DFT results

Calculations on Al₂Cu₅ in I4/mmm, #139 (at 2.5 GPa) with r2SCAN yield an optical reflectivity at a wavelength of 589 nm of 70.97 %, an index of refraction at 589 nm of 1.127, an imaginary part of the refractive index at 589 nm of 3.317, an index of refraction at 193 nm of 1.249 and an imaginary part of the refractive index at 193 nm of 1.920. Calculations on TaPb₂ScO₆ in P4/mbm, #127 with PBEsol yield an average volume per atom of 13.2 Å3/atom. Calculations on V₂Si in I4/mcm, #140 with PBEsol yield a density of states N(E) averaged over approximately EF ± 0.2 eV of 1.102 states/eV per atom. With SevenNet-l3i5 (machine-learned potential), we obtain for rock-salt cadmium monoxide an average volume per atom of 13.7 Å3/atom. As measured, CdO (Fm-3m) has a volume of 12.94 Å³/atom (diffraction). With B1WC, we obtain for PbPtH₆ in R3̄m, #166 a computed VBM–CBM gap of 3.82 eV. Calculations on CO₂ (carbon dioxide) in P4₂/mnm, #136 with vdW-DF (remark: doubtful) yield a harmonic average of the effective mass of holes over crystal directions of 3.784 m0. With PET-OMat-S (machine-learned potential), we obtain for Cr8Ir in I4/mmm (-1.5% uniaxial strain along [001]) an E(ε) − E(0) of 2.891 meV atom⁻¹ and a uniaxial stress (tension positive) of -5.253 GPa. With HSE06+D3, we obtain for C₈H₁₀ in P2₁/c, #14 (at 3 GPa) a computed minimum direct band gap of 5.079 eV. With PBEsol, we obtain for PuNa₂Cl₆ in C2/m, #12 a crystal density of 3.244 g/cm^3, an average nearest-neighbor distance ⟨dNN⟩ of 2.608 Å, a unit cell dimension a of 12.13 Å, a b lattice parameter of 7.285 Å, a c of 6.735 Å and a conventional unit-cell parameter β of 120.1 degrees. With WC, we obtain for Zn₃Pb₂S₂Se₃ in Imm2, #44 (remark: doubtful: the gap is so narrow that the bands may be inverted) a conduction-band effective mass of 1.37 m0. Calculations on ZrSi (zirconium monosilicide) in Cmmm, #65 with PBEsol yield an average volume per atom of 17.5 Å3/atom. Experimentally, ZrSi (Cmcm) has a volume of 17.49 Å³/atom (diffraction). Calculations on MoSnTi₂S₈ in Pmm2, #25 (on the lattice of Ti2VMoS8) with LDA yield a density of states N(E) averaged over approximately EF ± 0.4 eV of 0.489 states/eV per atom. Calculations on GeH₃Cl (monochlorogermane) in Cmc2₁, #36 with LDA (VWN) yield a computed minimum direct band gap of 4.500 eV. Calculations on SnGeSeTe₃ in Cmc2₁, #36 with rev-vdW-DF2 yield an average volume per atom of 29.6 Å3/atom. Calculations on Au₂KAsO₄ in I222, #23 with PBEsol+U+D3(BJ) yield a computed VBM–CBM gap of 0.25 eV. With PET-OMat-S (machine-learned potential), we obtain for Al₉NiRu₂Mo₄ in P4mm, #99 a lowest ω_opt(Γ) (< 0 if imaginary) of -66.63 1/cm. Calculations on Sc2Au2In3 in C2/m with r2SCAN yield a crystal density of 8.988 g/cm^3, an average nearest-neighbor distance ⟨dNN⟩ of 2.854 Å, a unit cell dimension a of 8.208 Å, a b lattice parameter of 4.737 Å, a c of 8.342 Å and a conventional unit-cell parameter β of 109.3 degrees. Calculations on WTaCN in P3m1, #156 with PET-MAD-S 1.6 (machine-learned potential) (remark: doubtful: it relaxed to a cell whose proportions differ from the given one's by over 8%) yield an elastic constant C44 of 150.0 GPa, a Voigt-Reuss-Hill Poisson ratio ν_VRH of 0.326, a polycrystalline longitudinal sound velocity of 5.689 km/s, a transverse acoustic velocity vT in polycrystalline form of 2.890 km/s and a Debye temperature ΘD from the average sound velocity of 436.0 K. Calculations on SnSi₄CGe₄ in I4̄m2, #119 with MACE-MPA-0 (machine-learned potential) yield an elastic constant C44 of 25.64 GPa, a Voigt-Reuss-Hill Poisson ratio ν_VRH of 0.360, an empirical-model Hv of 3.479 GPa, a polycrystalline longitudinal sound velocity of 4.911 km/s, a transverse acoustic velocity vT in polycrystalline form of 2.298 km/s and a Debye temperature ΘD from the average sound velocity of 282.3 K. With r2SCAN+D3(BJ), we obtain for Ga6Se5S in P3m1 an average volume per atom of 23.9 Å3/atom. With HSE06, we obtain for Al₅Ni₂Nb in I4/mmm, #139 a formation energy from the elements of -0.60 eV atom⁻¹. With PBEsol, we obtain for Sn₂RbTlO₃ in R3̄m, #166 (on the lattice of CsRbSn2O3) a computed minimum direct band gap of 1.532 eV. With PET-OMAD-S+D3(BJ) (machine-learned potential), we obtain for HfOI₂ in R3m, #160 (at 0.5 GPa) an average volume per atom of 21.9 Å3/atom. Calculations on SnNiAu in P6̄2m, #189 with HSE06 yield a density of states N(E) averaged over approximately EF ± 0.2 eV of 0.403 states/eV per atom.